Crystal & Space group & Case & Method & Result & experiment \\
\hline
LiIn & Fd-3m & - & PBEsol & mean distance to the nearest neighbour 2.935 Å; lattice constant a 6.778 Å; mean distance from the In site to its 8 nearest neighbours 2.935 Å & a = 6.786 Å \\
WSeS & Cm & +2% biaxial strain in the (001) plane, other dimensions held & PBE+D3(BJ) & mean distance to the nearest neighbour 2.462 Å; shortest distance from S to its first shell of neighbours 2.415 Å; longest distance from S to its first shell of neighbours 2.424 Å & - \\
Ti3MoAl8 & Amm2 & ε = +1.5% along [100], all other strain components zero & r²SCAN & mean distance to the nearest neighbour 2.695 Å; shortest distance from Ti to its first shell of neighbours 2.695 Å; longest distance from Ti to its first shell of neighbours 3.060 Å & - \\
In4Ga3AlN8 & P-4 & +3% biaxial strain in the (001) plane, other dimensions held & PBEsol & mean distance to the nearest neighbour 2.033 Å; shortest distance from In to its first shell of neighbours 2.177 Å; longest distance from In to its first shell of neighbours 2.194 Å & - \\
LuYAl2O6 & Fm-3m & same cell size and shape as LaYAl2O6 & PBEsol & mean distance to the nearest neighbour 2.018 Å; mean distance from the Lu site to its 12 nearest neighbours 2.635 Å & - \\
BaPbTi2O6 & P4/mmm & same cell size and shape as BaPbHf2O6 & PBEsol & mean distance to the nearest neighbour 2.233 Å; mean distance from the Ti site to its 6 nearest neighbours 2.073 Å & - \\
PbSnO3 & Pm-3m & same cell size and shape as PbTiO3 & PBEsol & mean distance to the nearest neighbour 2.121 Å; mean distance from the Sn site to its 6 nearest neighbours 1.959 Å & - \\
RhCo & P-3m1 & ε = +1% along [11-20], all other strain components zero & PBE & mean distance to the nearest neighbour 2.527 Å; shortest distance from Rh to its first shell of neighbours 2.590 Å; longest distance from Rh to its first shell of neighbours 2.767 Å & - \\
AgMgHBr2 & P2/m & same cell size and shape as NaMgHBr2 & PBEsol & mean distance to the nearest neighbour 2.475 Å; mean distance from the Ag site to its 8 nearest neighbours 3.136 Å & - \\
LuPtSn & P-62m & same cell size and shape as LaPtSn & PBE & mean distance to the nearest neighbour 2.965 Å; mean distance from the Lu site to its 11 nearest neighbours 3.293 Å & - \\
GaAlSb2 & P3m1 & under biaxial strain of -4.5% in the (11-20) plane, other dimensions fixed & PBE & mean distance to the nearest neighbour 2.603 Å; shortest distance from Ga to its first shell of neighbours 2.602 Å; longest distance from Ga to its first shell of neighbours 2.626 Å & - \\
Ta2WMo2C5 & P3m1 & under biaxial strain of +3% in the (0001) plane, other dimensions fixed & PBEsol & mean distance to the nearest neighbour 2.231 Å; shortest distance from C to its first shell of neighbours 2.204 Å; longest distance from C to its first shell of neighbours 2.314 Å & - \\